PET-OMAD-S (machine-learned potential) run on Mg2Zn2STe2Se (#6) finished: E_f = -0.76 eV per atom
BEEF-vdW run on CaPt3P (#107) finished: DOS within ~0.2 eV of EF = 0.656 states/eV per atom
HSE06+D3(BJ) run on ZrPtS3Te (P3m1), +0.5% biaxial strain in the (0001) plane finished: calculated Eg (direct) = 0.835 eV, strain-induced change in total energy = 0.537 meV atom⁻¹, average in-plane normal stress (+ tensile, − compressive) = 0.835 GPa
MACE-MPA-0 (machine-learned potential) run on WMoPtAl (F-43m) finished: isotropic aggregate VP = 4.918 km/s, isotropic aggregate VS = 1.712 km/s, θD^el = 235.6 K
WC run on γ′-TiCo3, +2.4% biaxial strain parallel to (110), zero out-of-plane strain finished: DOS within ~0.2 eV of EF = 1.161 states/eV per atom, Fermi velocity averaged over the Fermi surface = 2.310 10⁵ m/s, degree of spin polarisation around EF = -78.25 %, highest spin moment of any atom = 1.138 Bohr magnetons
rev-vdW-DF2 run on LaI3 (Cmcm) finished: average volume per atom = 39.6 Å3/atom
DFT (PBEsol) run on SbRh3 (#221), (001) biaxial strain, ε = -1.2% (remark: without LO-TO splitting) finished: highest phonon wavenumber at q = 0 (without LO–TO splitting) = 245 cm^-1
DFT (PBEsol) run on wolframite-type MgMoO4 (P2/c), at 2 GPa finished: calculated bandgap energy = 2.56 eV; vs experimental value: MgMoO4 (C2/m) at ambient pressure: band gap = 4.97 eV (single crystal, optical absorption edge)
SevenNet-0 (machine-learned potential) run on TaIr5 (#65), (001) biaxial strain, ε = -0.75% (remark: without LO-TO splitting) finished: highest phonon wavenumber at q = 0 (without LO–TO splitting) = 155 cm^-1
DFT (PBEsol) run on Ga3N2As (P3m1) finished: softest optical mode frequency at q = 0 (negative if unstable) = 36.40 cm^-1
DFT (PBEsol) run on hexagonal vanadium disilicide, (11-20) biaxial strain, ε = +1% (remark: without LO-TO splitting) finished: highest phonon wavenumber at q = 0 (without LO–TO splitting) = 412 cm^-1
DFT-LDA run on Sn5Ge4Si (#82) finished: elastic stiffness coefficient c33 = 94.85 GPa, elastic stiffness coefficient c44 = 47.55 GPa, ω_max(Γ) of the simulation cell = 333.9 cm^-1, polycrystalline Poisson's ratio ν (Hill average) = 0.227, empirical-model Hv = 5.804 GPa, isotropic aggregate VP = 4.401 km/s
r2SCAN meta-GGA run on In4BP4Sb (#160), pressure: 3 GPa (remark: doubtful) finished: DOS within ~0.2 eV of EF = 0.088 states/eV per atom
r2SCAN meta-GGA run on In5AlAs2Sb4 (#156), +2% biaxial strain parallel to (0001), zero out-of-plane strain finished: strain-induced change in total energy = 8.835 meV atom⁻¹, average in-plane normal stress (+ tensile, − compressive) = 2.115 GPa
DFT (PBEsol) run on NaSr2CsCl6 (R3) finished: softest optical mode frequency at q = 0 (negative if unstable) = 37.29 cm^-1, average ε∞ = 2.612, directionally averaged long-wavelength refractive index = 1.616, Δn (ne − no) = -0.007
DFT (PBEsol) run on CaCuIn2 (#63), pressure: 0.5 GPa finished: DOS within ~0.2 eV of EF = 0.302 states/eV per atom
DFT (PBEsol) run on Al5P3As2 (#44) finished: E_f = -0.51 eV per atom
r2SCAN meta-GGA run on Ta2NbRu6Pt3 (C2/m), at 2 GPa finished: average volume per atom = 14.7 Å3/atom
r2SCAN meta-GGA run on Ga9NAs8 (#157), +2.4% biaxial strain parallel to (10-10), zero out-of-plane strain (remark: doubtful: differences from other cells or methods may come from unequal k-meshes, smearings or other settings) finished: softest optical mode frequency at q = 0 (negative if unstable) = 60.73 cm^-1
PET-OMat-S (machine-learned potential) run on TbRu2B2 (#139), -1% strain applied along the [110] axis finished: average volume per atom = 14.8 Å3/atom
r2SCAN meta-GGA run on Ge5Si2C (#156), -0.75% strain applied along the [11-20] axis finished: strain averaged over the two transverse directions = 0.157 %
r2SCAN0 run on 1T-hafnium(IV) selenide finished: calculated bandgap energy = 2.09 eV; vs experimental value: band gap = 1.22 eV (CdI2-type layered hexagonal, single crystal, 300 K, optical absorption)
PET-MAD-S 1.6 (machine-learned potential) run on La3Y3Bi3Te2Se (#8) finished: isotropic aggregate VS = 1.929 km/s, θD^el = 201.7 K
HSE06 hybrid DFT run on Ti2Pt2InSb (#122) finished: calculated Eg (direct) = 1.292 eV